crystal, space group, system, method, remark, formation energy [eV/atom], observed
Zr3C2 (zirconium carbide), No. 160, -, DFT-PBE, -, -0.8, -
Pb2FeNbO6 (lead iron niobium oxide), No. 25, -, DFT (r2SCAN), not the ground state; doubtful: it relaxed to a cell whose proportions differ from the given one's by over 8%, -2.0, -
ordered PbTe0.5S0.5, No. 166, -, DFT-PBE, -, -0.5, -
CaAlAs (calcium aluminum arsenide), No. 156, -, DFT (LDA), doubtful: it includes the strain energy of another functional's geometry, -0.7, -
ordered TiSe0.5STe0.5, No. 156, -, MACE-MPA-0 (machine-learned potential), doubtful: it includes the strain energy of another functional's geometry, -1.0, -
ordered Ta0.25Nb0.75C, No. 166, -, PET-OMat-S (machine-learned potential), -, -0.6, -
WTeMo2O12, Cm, -, WC, doubtful: it includes the strain energy of another functional's geometry, -1.7, -
RbK2AuO (rubidium potassium gold oxide), No. 123, -, LAK, -, -1.0, -
HfSnS2Se2, No. 6, "atomically thin sheet, 1 layer thick", PBE+D3(BJ), -, -0.8, -
ordered Al0.25Ga0.75Sb, No. 156, -, DFT-PBE, -, -0.1, -
HfSnTe3S, No. 6, -, DFT (LDA), -, -0.6, -
copper monoxide, No. 131, -, PW91, -, -0.6, "CuO (monoclinic, C2/c): formation enthalpy -157.3 kJ/mol, or -0.8152 eV/atom"
BiSbSeTe2, P2/m, "sheet, 1 layer", rev-vdW-DF2, -, -0.2, -
TiBr2Cl2, No. 3, -, PBE+D3(BJ), -, -1.5, -
HfSnGeSi3N8, No. 6, -, vdW-DF, doubtful: it includes the strain energy of another functional's geometry, -0.6, -
InSbY3Al3N8, No. 6, -, DFT-PBEsol, doubtful: it includes the strain energy of another functional's geometry, -1.0, -
Pb3CdSn2Te4Se2, No. 65, -, PET-OMat-S (machine-learned potential), -, -0.4, -
GaAl5AsP5, No. 8, -, PET-OMat-S (machine-learned potential), -, -0.3, -
ordered W0.75Mo0.25SeTe, No. 6, -, PBE+D3(BJ), -, -0.3, -
ordered Si0.5Ge0.25Sn0.25, No. 156, -, MACE-MPA-0 (machine-learned potential), -, 0.1, -
Hf3W3C5, Cm, -, DFT (LDA), doubtful: it includes the strain energy of another functional's geometry, -0.6, -
ordered PtS0.4Se1.6, No. 164, -, optB86b-vdW, doubtful: it includes the strain energy of another functional's geometry, -0.4, -
beta-cobalt monoaluminide, -, -, DFT (LDA), -, -0.6, formation enthalpy -26.4 kcal/mol (298 K)
TiAsTe, Immm, -, PET-OMAD-S (machine-learned potential), -, -0.7, -
cubic Laves phase SrPd2, -, -, r2SCAN+rVV10, doubtful: it includes the strain energy of another functional's geometry, -0.7, -
CaAgP (calcium silver phosphide), No. 189, -, PET-MAD-S 1.6 (machine-learned potential), -, -0.9, -
Fe2Co3Cu3 intermetallic, No. 99, -, PET-OMat-S (machine-learned potential), -, 0.1, -
ordered Cd0.5Hg0.5S, No. 160, -, DFT-PBEsol, -, -0.4, -
hexagonal Pd2Ge, -, -, PET-OMat-S (machine-learned potential), -, -0.5, -
Sc2SeTe2, No. 166, "atomically thin sheet, 1 layer thick", PET-OMAD-S (machine-learned potential), doubtful: it includes the strain energy of another functional's geometry, -1.3, -
corundum-type gallium sesquioxide, -, -, DFT-PBE, doubtful: it includes the strain energy of another functional's geometry, -1.8, "Ga2O3 (monoclinic beta, C2/m): formation enthalpy -1090 kJ/mol"
NbWTe3S, -, sheet, DFT-PBE, doubtful: it includes the strain energy of another functional's geometry, -0.4, -